hexagonal TiTaAlC [P-6m2]; DFT-PBEsol; ΔHf -0.72 eV per atom
tetragonal ZrHfZn [I4mm], on the lattice of ZrTiZn; N12 (remark: without LO-TO splitting); highest-frequency Γ mode without LO–TO splitting 200 cm-1
tetragonal Mg₂Cd₃ZnS₆ [P-4m2]; DFT-HSE06; computed band gap 2.93 eV
LaTaN2Se [P4mm]; DFT-r2SCAN (remark: without LO-TO splitting); highest-frequency Γ mode without LO–TO splitting 581 cm-1
hexagonal HfCuSn [P6₃mc]; MACE-MPA-0 (machine-learned potential); lowest ω_opt(Γ) (< 0 if imaginary) 97.41 cm-1
beta-BaZrF₆, -1.5% biaxial strain in the (001) plane; mBEEF; V/N 15.1 Å³ per atom; vs measured: unstrained BaZrF6 (Cmme): volume = 15.02 Å³/atom (293 K, diffraction)
trigonal BaGaBi [P3m1]; DFT-HSE06; computed lowest direct band-gap energy E_dir 0.733 eV
rhombohedral BaIrBr₆ [R-3m]; DFT (LDA); C33 94.87 GPa; C44 26.93 GPa; Poisson's ratio νH in the Hill approximation 0.324; isotropic aggregate VP 3.411 km/s; transverse wave speed cT in a polycrystalline solid 1.739 km/s; Debye temperature from elastic wave velocities 194.1 K
Pb4SSe3 [R-3m]; DFT-r2SCAN; V/N 28.7 Å³ per atom
orthorhombic CaPbTi₂O₆ [Pmm2]; N12; V/N 12.9 Å³ per atom
cubic Mg₃SiO [Pm-3m]; TPSS; V/N 14.9 Å³ per atom
rhombohedral ordered Mg₀.₆Zn₀.₄O [R-3m], at 6 GPa; rigid-ion Morse (force field); V/N 9.0 Å³ per atom
WCu4 [I4/mmm]; SG4; average DOS within approximately ±0.2 eV of the Fermi level 0.412 states/eV per atom
rhombohedral Zn₆PbS₆Se [R3m], on the lattice of Zn6HgS6Se; DFT-r2SCAN; lowest ω_opt(Γ) (< 0 if imaginary) -34.12 cm-1
ottemannite (Sn2S3) [Pnma], +1.5% uniaxial strain along [010]; PBEsol0 (remark: without LO-TO splitting); highest-frequency Γ mode without LO–TO splitting 334 cm-1
In2PSb [C2/m]; DFT-PBEsol; ⟨dNN⟩ (In site, 3-fold coordination) 2.727 angstrom